When O3U (monoclinic) is measured, the density is 8.25 g/cm³. At the r²SCAN level, orthorhombic O3U [Pnma] shows a mass per unit volume of 6.54 g/cm3 and an atomisation energy per atom of 6.73 eV atom⁻¹.
According to r2SCAN+U, orthorhombic Br5Cs2HV2 [Amm2] has a calculated VBM–CBM gap of 2.83 eV.
According to r²SCAN, Eu2BeSi3 [P6/mmm] has a bulk modulus B0 of 72 GPa.
At the r2SCAN+U level, hexagonal FeMo2O7 [P63/m] shows a total magnetic moment per atom of 0.00 μB/atom.
According to r²SCAN, rhombohedral Al2F9Na3 [R-3m] has a V/N of 11.1 Å3/atom.
According to r2SCAN+U, triclinic Ac2MnMoO6 [P-1] has a ΔEf of -2.96 eV atom⁻¹.
According to HSE06, tetragonal FeLiO4 [P42/n] has a calculated Eg^dir of 3.29 eV and a mass per unit volume of 2.59 g/cm3.
According to r²SCAN, Mg2AlSbO6 [R3] has a mass per unit volume of 4.77 g/cm3, an energy relative to competing phases of 0 meV per atom and an atomisation energy per atom of 5.28 eV atom⁻¹.
At the r2SCAN+U level, orthorhombic Cr2CuO7 [Cmcm] shows a V/N of 15.6 Å3/atom.
At the r2SCAN+rVV10 level, monoclinic B2F8Mg [C2/m] shows a total magnetic moment per atom of 0.00 μB/atom.
According to r²SCAN, monoclinic B2Cu2S5Zn [C2] has a total magnetic moment per atom of 0.00 μB/atom.
At the r²SCAN level, trigonal FeGeMn [P-3m1] shows a V/N of 13.1 Å3/atom.
According to r2SCAN+rVV10, orthorhombic C2MgN4Ni [Pnnm] has a V/N of 10.2 Å3/atom.
According to r²SCAN, tetragonal KN3 [P4/mmm] has a calculated Eg^dir of 4.07 eV.
At the PBE level, tetragonal As2CoFeFr [P4/nmm] shows a ΔEf of -0.29 eV atom⁻¹.
According to r²SCAN, Zn3FeN3 [Pm] has a largest site-resolved magnetic moment of 3.44 μ_B, a saturation magnetization of 0.00 T and an energy advantage of parallel spin alignment over the best alternative arrangement of -239 meV per magnetic atom.
At the r2SCAN+rVV10 level, orthorhombic F4RbTi [Pmma] shows a total magnetic moment per atom of 0.00 μB/atom.
At the r²SCAN level, tetragonal BeF6Hf [I-4] shows a V/N of 12.1 Å3/atom.
According to r2SCAN+rVV10, PON [C2/m] has a total magnetic moment per atom of 0.00 μB/atom.
Measurements on BF4K (Pnma) find a volume of 13.97 Å³/atom (diffraction). At the HSE06 level, cubic BF4K [P-43m] shows a V/N of 16.4 Å3/atom.
According to r²SCAN, Nb5FeB2 [I4/mcm] has a ΔEf of -0.35 eV atom⁻¹.
At the HSE06 level, hexagonal As3Cd3Cs2K [P63/mcm] shows a calculated Eg^dir of 0.53 eV.
At the r2SCAN+rVV10 level, rhombohedral GeMn2Te3 [R-3m] shows a largest site-resolved magnetic moment of 4.38 μ_B, a saturation magnetization of 0.00 T and an energy advantage of parallel spin alignment over the best alternative arrangement of -91 meV per magnetic atom.
According to PBEsol+U+V (U and V by linear response), orthorhombic CoO4Re [Immm] (element: Co) has a PBEsol+U+V max. site moment of 2.56 μ_B.
At the r2SCAN+U level, NaGeVO4 [Pnma] shows a V/N of 12.5 Å3/atom.
According to r²SCAN, tetragonal K15Pb2 [I4/mmm] has a V/N of 66.4 Å3/atom.
According to DD-r2SCANH, orthorhombic BeO3Si [Aem2] has a lowest direct band-to-band transition energy minus band gap in DD-r2SCANH of 0.20 eV.
At the the Bethe-Salpeter equation (on r2SCAN's bands) level, LiBePO4 [I-4] shows a BSE-calculated electron–hole binding energy of the lowest-lying spin-singlet exciton of 1.549 eV, an energy offset ΔE of the lowest optically bright exciton from the lowest singlet state of 0.000 meV, an energy of the first non-dark singlet exciton relative to the lowest singlet of 0.000 meV, a first bright exciton's total oscillator strength of 0.70 per nm³, an oscillator strength of the first bright exciton along its strongest polarization direction of 1.1 per nm³ and a singlet–triplet energy gap ΔEST of 378.9 meV.
According to r²SCAN, K2TlAgF6 [P21/c] has a ΔEf of -2.29 eV atom⁻¹.
As measured, FeO2Rb (Pbca) has an ordered moment of 3.925 μB (for Fe, neutron powder diffraction). According to r²SCAN, orthorhombic FeO2Rb [P212121] has a largest site-resolved magnetic moment of 3.48 μ_B, a saturation magnetization of 0.00 T and an energy advantage of parallel spin alignment over the best alternative arrangement of -472 meV per magnetic atom.
At the r²SCAN level, monoclinic Rh3Si8Y8 [Pm] shows a largest site-resolved magnetic moment of 0.25 μ_B, a saturation magnetization of 0.06 T, an abs((N_↑ − N_↓)/(N_↑ + N_↓)) at EF of 31 % and an energy advantage of parallel spin alignment over the best alternative arrangement of 7 meV per magnetic atom.
According to r2SCAN+rVV10, triclinic B2KNaS4 [P-1] has a shear modulus G of 14.7 GPa and a Young's modulus (Y) of 37.4 GPa.